Calculated properties

InAlN2 in P-4m2 by PBEsol => elastic stiffness constant C33 222.5 GPa, elastic stiffness constant C44 110.0 GPa, νH 0.295, Vickers hardness predicted by an empirical model 11.90 GPa, polycrystalline longitudinal elastic wave velocity vl 7.013 km/s, polycrystalline shear wave velocity 3.779 km/s
SnO2 in P3221 by PBE => elastic stiffness constant C33 43.13 GPa, elastic stiffness constant C44 7.91 GPa, νH 0.312, polycrystalline longitudinal elastic wave velocity vl 2.332 km/s, polycrystalline shear wave velocity 1.219 km/s, θD from elastic constants 153.6 K [experimental value: SnO2 (P42/mnm): Poisson's ratio 0.29 (single crystal, Voigt-Reuss-Hill average of ultrasonic elastic constants), Debye temperature 555 K (single crystal, from elastic constants, from ultrasonic elastic constants); SnO2 (cassiterite, P42/mnm): longitudinal speed of sound 6.95 km/s, transverse speed of sound 3.4 km/s (mean value for mineral)]
Ca2 O6 Ti1 Zr1 in P4/mmm, fixed Pb2ZrTiO6 cell by r2SCAN+rVV10 => elastic stiffness constant C33 297.1 GPa, elastic stiffness constant C44 79.21 GPa
Cd1 S1 in P6_3mc, fixed CdSe cell by PBE => elastic stiffness constant C33 55.75 GPa, elastic stiffness constant C44 16.20 GPa, νH 0.229, polycrystalline longitudinal elastic wave velocity vl 3.578 km/s, polycrystalline shear wave velocity 2.122 km/s, θD from elastic constants 225.1 K [experimental value: unstrained Cd1 S1 (P63mc): Poisson's ratio 0.364 (isotropic average of measured elastic constants), longitudinal speed of sound 4.5 km/s (300 K), transverse speed of sound 1.76 km/s; unstrained Cd1 S1 (hexagonal, P63mc): C33 93.61 GPa (single crystal, 298 K); unstrained Cd1 S1 (wurtzite, P63mc): C44 14.58 GPa (single crystal, 300 K, adiabatic), Debye temperature 219 K (0 K)]
CuPt-ordered GaP0.5As0.5 by PBE => elastic stiffness constant C33 145.7 GPa, elastic stiffness constant C44 40.63 GPa, νH 0.226, Vickers hardness predicted by an empirical model 6.898 GPa, polycrystalline longitudinal elastic wave velocity vl 5.311 km/s, polycrystalline shear wave velocity 3.158 km/s
Zn3S2Te in I-4m2 by PBE => elastic stiffness constant C33 79.77 GPa, elastic stiffness constant C44 36.68 GPa, νH 0.292, polycrystalline longitudinal elastic wave velocity vl 4.537 km/s, polycrystalline shear wave velocity 2.461 km/s, θD from elastic constants 287.2 K
YIn2N3 in P-3m1 by r2SCAN+rVV10 => elastic stiffness constant C33 335.2 GPa, elastic stiffness constant C44 86.89 GPa, νH 0.267, polycrystalline longitudinal elastic wave velocity vl 6.447 km/s, polycrystalline shear wave velocity 3.637 km/s, θD from elastic constants 510.1 K
Te2 W1 in R3m by rVV10 => elastic stiffness constant C33 45.66 GPa, elastic stiffness constant C44 14.37 GPa
Li3 P1 in P6/mmm by PBE => elastic stiffness constant C33 83.44 GPa, elastic stiffness constant C44 3.01 GPa, νH 0.283
stishovite (SiO2) by r2SCAN => elastic stiffness constant C33 765.7 GPa, elastic stiffness constant C44 256.4 GPa, νH 0.207, polycrystalline longitudinal elastic wave velocity vl 11.95 km/s, polycrystalline shear wave velocity 7.267 km/s, θD from elastic constants 1206 K [experimental value: C33 776 GPa (stishovite (rutile structure), 298 K), C44 252 GPa (stishovite (rutile structure), 298 K), Poisson's ratio 0.217 (stishovite), longitudinal speed of sound 11.9 km/s (stishovite), transverse speed of sound 6.898 km/s (stishovite, 298 K, ultrasonic pulse), Debye temperature 1183 K (single crystal, from elastic constants, mean sound speed from measured single-crystal elastic constants)]
Nb1 O6 Sn1 Sr2 in P4/mmm by PBE => elastic stiffness constant C33 242.5 GPa, elastic stiffness constant C44 61.56 GPa
cadmoselite (CdSe) by r2SCAN => elastic stiffness constant C33 81.49 GPa, elastic stiffness constant C44 12.87 GPa, νH 0.368, polycrystalline longitudinal elastic wave velocity vl 3.598 km/s, polycrystalline shear wave velocity 1.644 km/s, θD from elastic constants 179.8 K [experimental value: C33 84.3 GPa (hexagonal, single crystal, 298 K), C44 13.17 GPa (hexagonal, single crystal, constant electric field), Poisson's ratio 0.37, longitudinal speed of sound 3.57 km/s (single crystal, low temperature, resonant Brillouin scattering), transverse speed of sound 1.59 km/s, Debye temperature 180 K]
In2 Pt1 in I4/mcm by PBE => elastic stiffness constant C33 175.2 GPa, elastic stiffness constant C44 23.74 GPa, νH 0.340, polycrystalline longitudinal elastic wave velocity vl 3.469 km/s, polycrystalline shear wave velocity 1.709 km/s, θD from elastic constants 206.6 K
ordered KBr0.5I0.5 in P4/mmm by PBE => elastic stiffness constant C33 34.40 GPa, elastic stiffness constant C44 1.59 GPa
ordered ZnS0.5Te0.5 in R3m by PBE => elastic stiffness constant C33 103.6 GPa, elastic stiffness constant C44 22.11 GPa, νH 0.291, polycrystalline longitudinal elastic wave velocity vl 4.232 km/s, polycrystalline shear wave velocity 2.297 km/s, θD from elastic constants 261.2 K
Hf1 S1 Se3 Zr1 in P3m1 by PBE+D3(BJ) => elastic stiffness constant C33 47.16 GPa, elastic stiffness constant C44 14.10 GPa, νH 0.209